First-principles data

At the DFT (PBE) level, PdCoGeSi (space group Pm) shows an electronic DOS in a window of about ±0.4 eV centered on the Fermi energy of 0.374 states/eV per atom. According to rev-vdW-DF2, PbSnSSe (space group P4/mmm) has a ΔHf of -0.57 eV atom⁻¹. According to PBEsol+D3(BJ), an isolated sheet of calcium chloride (CaCl2) (parallel bilayer, Cl-on-Cl stacking) has a bilayer E_bind per unit area of 0.169 J m-2. According to DFT (PBEsol), ZrWN2 (space group P-6m2) (2/2 superlattice) has a cell volume per atom of 10.9 Å^3/atom. According to CHGNet 0.3.0 (machine-learned potential), rock-salt barium selenide has a cell volume per atom of 36.8 Å^3/atom. Measurements on it find a volume of 35.94 Å³/atom (diffraction). At the DFT (PBE) level, CrFeCN (space group P3m1) (1/1 superlattice) (remark: doubtful) shows a maximum atom-resolved spin moment of 1.299 Bohr magnetons. At the DFT (PBE) level, Al2AsP (space group P3m1) (4 + 4 superlattice) shows a hole eff. mass (directional harmonic avg.) of 0.374 m0. At the r2SCAN meta-GGA level, ZrSnGeSiO8 (space group Pm) (1/1 superlattice) shows a calculated energy gap of 2.53 eV. At the PET-MAD-S 1.6 (machine-learned potential) level, Ca2TeSe (space group P4/nmm) (2 + 2 superlattice) shows a cell volume per atom of 29.4 Å^3/atom. At the rev-vdW-DF2 level, an isolated sheet of cobalt(II) bromide (CoBr2) (parallel-stacked bilayer, Br on top of Co) (remark: doubtful: the gap is so narrow that the bands may be crossed or inverted) shows a calculated energy gap of 0.07 eV. At the SCAN level, TaVNb2N4 (space group Pmm2) (2 + 2 superlattice) shows an electronic DOS in a window of about ±0.4 eV centered on the Fermi energy of 0.119 states/eV per atom. At the DFT-LDA level, K2PtSeS (space group Pmmm) (1/1 superlattice) shows a hole eff. mass (directional harmonic avg.) of 1.243 m0. At the DFT (PBEsol) level, ordered Ga0.5Al0.5As0.5P0.5 (space group Pc) (2/2 superlattice) shows an average distance from As to its 4 nearest neighbors of 2.446 Å and an average distance from P to its 4 nearest neighbors of 2.369 Å. At the DFT-LDA level, CoPtSi2 (space group P4mm) shows a calculated energy gap of 0.00 eV. According to DFT-LDA, a sheet of In2Te3 has an electronic DOS in a window of about ±0.2 eV centered on the Fermi energy of 0.415 states/eV per atom. According to DFT (PBEsol), ordered Ge0.5Sn0.25Si0.25O2 (space group P1) (1/1 superlattice) has a cell volume per atom of 15.2 Å^3/atom.